Simulation summary

| compound | space group | observed | theory | volume per atom [Å³/atom] |
|---|---|---|---|---|
| CuAgB₂C₈N₈ | F-43m, no. 216 | - | revTPSS | 17.6 |
| Na₄In₄AsP₃ | P1, no. 1 | - | r2SCAN | 25.6 |
| Cd2V2O7 | C2/m | Cd2V2O7 (P-1): volume 12.79 Å³/atom (296 K, diffraction) | MACE-MPA-0 (machine-learned potential) | 15.0 |
| Ir₃Rh₃TiAl | Fmmm, no. 69 | - | PBEsol | 13.8 |
| CoAgAl2 | Cmme | - | HSE06 | 13.7 |
| PtAgCu5Al | R3m | - | EAM (force field) | 13.4 |
| In4GaP5 | I-4m2 | - | r2SCAN+D3(BJ) | 24.3 |
| LiAgMoO₄ | I-4, no. 82 | - | r2SCAN | 15.7 |